| compound | space group | case | expt. | functional | remark | result |
|---|---|---|---|---|---|---|
| Zr6N5 | R-3m | - | - | isotropic Eliashberg theory in r2SCAN | - | superconducting T_c within the isotropic approximation to Eliashberg theory 4.8 K |
| CaZn2 | P63/mmc | - | - | isotropic Eliashberg theory in r2SCAN | - | superconducting T_c within the isotropic approximation to Eliashberg theory 0.4 K |
| ScS | P63/mmc | spin-orbit: if heavy | ScS (Fm-3m): superconducting temperature = 4.8 K (by specific heat, on a polycrystal) | isotropic Eliashberg theory in r2SCAN | - | superconducting T_c within the isotropic approximation to Eliashberg theory 0.0 K |
| C6Ca | R-3m | - | superconducting temperature = 11.5 K (highest reported value) | isotropic Eliashberg theory in r2SCAN | - | superconducting T_c within the isotropic approximation to Eliashberg theory 13.0 K |
| GaSc | Pm-3m | spin-orbit: if heavy | - | isotropic Eliashberg theory in r2SCAN | - | superconducting T_c within the isotropic approximation to Eliashberg theory 0.0 K |
| N4Zr5 | I4/m | spin-orbit: if heavy | - | isotropic Eliashberg theory in r2SCAN | - | superconducting T_c within the isotropic approximation to Eliashberg theory 11.2 K |
| ScTc4Zr | P6_3mc | - | - | isotropic Eliashberg theory in PBEsol | - | superconducting T_c within the isotropic approximation to Eliashberg theory 11.9 K |
| B2Mg2O | R-3m | spin-orbit: if heavy | - | isotropic Eliashberg theory in r2SCAN | - | superconducting T_c within the isotropic approximation to Eliashberg theory 13.2 K |
| P2Ru3STi3 | P-6 | spin-orbit: if heavy | - | isotropic Eliashberg theory in r2SCAN | - | superconducting T_c within the isotropic approximation to Eliashberg theory 3.6 K |
| AlB2Li2 | R-3m | - | - | isotropic Eliashberg theory in PBEsol | - | superconducting T_c within the isotropic approximation to Eliashberg theory 6.9 K |
| Li2PtGe2 | R-3m | spin-orbit: if heavy | - | Eliashberg theory (on r2SCAN's linear response, with PBEsol's spin-orbit correction) | - | superconducting T_c within the isotropic approximation to Eliashberg theory 0.4 K; superconducting transition temperature from anisotropic Eliashberg theory in r2SCAN, including any correction for spin-orbit coupling 0.4 K; electron-phonon coupling strength 0.43; logarithmic average phonon frequency ω_log in r2SCAN, including any spin-orbit correction 12.1 meV; Sommerfeld coefficient γ (r2SCAN, SOC-corrected where applicable) 4.18 mJ/(mol K²); defect-free London length λ_L calculated with r2SCAN, including the spin-orbit correction if any 56 nm |
| CaF2-type Ga2Pt | - | - | superconducting temperature = 1.8 K (CaF2 type) | isotropic Eliashberg theory in r2SCAN | - | superconducting T_c within the isotropic approximation to Eliashberg theory 2.2 K |
| B12Ta5Tm | R-3m | - | - | isotropic Eliashberg theory in r2SCAN | - | superconducting T_c within the isotropic approximation to Eliashberg theory 4.5 K |
| Pb3Sn | P63/m | - | - | isotropic Eliashberg theory in PBEsol | relaxed again into space group P6_3/mmc | superconducting T_c within the isotropic approximation to Eliashberg theory 5.5 K |
| AlOZr6 | R-3 | - | - | isotropic Eliashberg theory in r2SCAN | - | superconducting T_c within the isotropic approximation to Eliashberg theory 2.6 K |
| In4Te5 | P-3m1 | spin-orbit: if heavy | - | Eliashberg theory (on r2SCAN's linear response, with PBEsol's spin-orbit correction) | - | superconducting T_c within the isotropic approximation to Eliashberg theory 1.3 K; superconducting transition temperature from anisotropic Eliashberg theory in r2SCAN, including any correction for spin-orbit coupling 1.4 K; electron-phonon coupling strength 0.66; logarithmic average phonon frequency ω_log in r2SCAN, including any spin-orbit correction 5.9 meV; Sommerfeld coefficient γ (r2SCAN, SOC-corrected where applicable) 8.30 mJ/(mol K²); defect-free London length λ_L calculated with r2SCAN, including the spin-orbit correction if any 71 nm |